When W6NdS8 in R-3 is calculated with r²SCAN+rVV10, the largest principal plasma frequency is 2.35 eV and the plasma frequency anisotropy (ωp,max − ωp,min) is 1.27 eV. We ran r²SCAN+rVV10 on the Bi2RhSr (170) surface in Cmcm and found that its E_surf is 0.72 J/m2. When Ni3GeS4 in C2 is calculated with r2SCAN, the maximum on-site magnetic moment is 1.03 μB and the net magnetization is 0.00 T. We ran a calculation of effective masses (r²SCAN on HSE06+D3's structure, without spin-orbit coupling) on Ga2S5 in C2/c and found that its absolute CBM offset between spin channels is 0.00 eV, its vertical energy gap from the conduction band edge to the next band up is 0.02 eV, its minimum energy spacing between the highest and second-highest valence bands near the band edge is 0.00 eV, its smallest principal effective mass of holes is 0.86 m0, its largest principal effective mass of holes is 28.25 m0 and its splitting between the spin-up and spin-down valence band maxima is 0.00 eV. When In3VO6 in R3 (temperature: 300) is calculated with r²SCAN+U, the r2SCAN+U BTE 4ph share of heat-carrying phonon scattering at T = 300 K is 3.0 %, the mean free path at which the normalized cumulative κph reaches 0.5 at 300 K in r²SCAN+U BTE calculations is 45.1 nm and the enhancement of lattice thermal conductivity by isotopic purification at 300 K (r2SCAN+U) is 0.06 %. When the InBiSe (001) surface in Pnma is calculated with r²SCAN+rVV10, the E_surf is 0.45 J/m2. We ran r²SCAN+rVV10 on the zircon-type ZrSiO4 (310) surface and found that its E_surf is 1.52 J/m2. When Al2Ge2O7 in C2/c (temperature: 300, mass of: Al, mass: 65.4) is calculated with Boltzmann equation in r²SCAN, with Al's mass set to 65.4, the Tr(κph)/3 at T = 300 K from the phonon Boltzmann equation at the r2SCAN level, with one atomic species assigned a different mass is 11.78 W/mK, the largest eigenvalue of κ_lat (r2SCAN, phonon BTE, T = 300 K, one element's mass altered) is 12.20 W/mK, the minimum over directions of the lattice thermal conductivity κl at 300 K from r2SCAN Boltzmann transport with mass substitution on one element is 11.18 W/mK, the ratio of κph along the most conductive direction to that along the least conductive at 300 K with one element assigned a different mass (Boltzmann transport, r²SCAN meta-GGA) is 1.09, the κ_lat (avg., isotopically pure, 300 K, r2SCAN-BTE, mass of one element modified) is 11.88 W/mK and the average phonon linewidth-to-frequency ratio at 300 K from the r2SCAN Boltzmann transport equation with the mass of one element modified is 1.39 %. We ran r²SCAN+rVV10 on CaTi2SnO6 in Pmn21 and found that its enthalpy of formation is -2.97 eV per atom. We ran r2SCAN on Gd4CaON4 in I4/m (remark: without scattering by spins) and found that its lattice contribution to the thermal conductivity along a at 300 K (Boltzmann transport, r2SCAN functional) is 7.59 W/mK, its κL along b at 300 K (r2SCAN, phonon BTE) is 7.59 W/mK, its lattice thermal conductivity κL in the c direction at 300 K from the phonon BTE with the r2SCAN functional is 8.56 W/mK, its r2SCAN-BTE orientationally averaged lattice thermal conductivity at 300 K in the isotopically pure limit is 7.98 W/mK and its r2SCAN Boltzmann-transport lattice thermal conductivity κl along the best-conducting direction at 300 K is 8.56 W/mK. Experiment gives Co21Nd5B4 (P6/mmm) a saturation moment per atom of 1.037 μB (saturation magnetization). When Co21Nd5B4 in P6/mmm is calculated with r2SCAN (remark: 4f moments left out; the magnetic order is undecided), the net spin moment is 0.85 μB per atom. When monoclinic Pt2LaGe2 in P21/c is calculated with r2SCAN, the V/N is 19.5 Å^3/atom. When PrRbO2 in R-3m is calculated with r2SCAN, the smallest zone-centre mode Grüneisen parameter γi (ω > 50 cm⁻¹) is 0.75, the mode Grüneisen parameter γi for the highest zone-centre optical mode is 0.90, the slope of wavenumber versus pressure for the highest mode at the Brillouin zone centre is 5.44 cm⁻¹ per GPa, the highest Γ-point phonon frequency without LO–TO splitting is 439 cm^-1, the dω/dP of the highest-frequency Raman mode is 5.44 cm⁻¹ per GPa and the bulk modulus K under hydrostatic loading is 73 GPa. When AlGaN2 in P3m1 is calculated with rev-vdW-DF2, the enthalpy of formation is -1.06 eV per atom. When YCu2Si2 in P4/nmm is calculated with r2SCAN, the D_calc is 5.79 g/cc, the signed distance to the hull of all other phases (positive above) is 74 meV/atom, the cohesive energy Ec is 4.81 eV per atom and the N(EF) is 0.32 per eV per atom. We ran HSE06 on CdHg2MgS4 in I-42m (temperature: 300) and found that its lattice thermal conductivity along the c axis at 300 K (BTE, HSE06) is 1.46 W/mK.